Computed values

BP [No. 194], nanosheet, number of layers: 3 / HSE06 / calculated band gap: 0.5 eV; vs experimental value: bulk BP (zinc blende, F-43m): band gap 2.0 eV
W3Ge2Si4 [No. 42], (010) slab, 6.9 Å thick film / LDA / calculated band gap: 0.0 eV
YPdGe [F-43m], (110) surface, 11.4 Å film / r²SCAN / calculated band gap: 0.0 eV
Si-I, (111) slab, film thickness: 9.5 Å, termination: H / RPBE / calculated band gap: 1.3 eV; vs experimental value: bulk Si (Fd-3m): band gap 1.11 eV (300 K)
ordered ZnS0.75Se0.25 [No. 8], (010) slab, 3.8 Å thick film / PBE0@PBE / calculated band gap: 4.9 eV
tetragonal BiOI [P4/nmm], sheet, 2 layers / PBE+D3(BJ) / calculated band gap: 1.6 eV; vs experimental value: bulk BiOI (P4/nmm): band gap 1.71 eV (powder, optical absorption edge)
Pt2Pd2Al3Zn [No. 42] / LDA / calculated band gap: 0.0 eV
In2NAs [P3m1], (11-20) surface, 7.7 Å film / PBE+D4 / calculated band gap: 0.4 eV
W2MoS4Se2 [No. 8], nanosheet, number of layers: 2 / HSE06@PBE / calculated band gap: 1.8 eV
zinc-blende AlP [F-43m] / HSE06@PBE / calculated band gap: 2.3 eV; vs experimental value: band gap 2.43 eV (zincblende, 300 K, indirect)
AlCl3 [No. 12], nanosheet, 1L / HSE06@PBE / calculated band gap: 7.1 eV
pilsenite (Bi4Te3), (11-20) slab, 8.9 Å thick film / GGA-PBEsol (remark: doubtful: the gap is so narrow that the bands may be crossed or inverted) / calculated band gap: 0.1 eV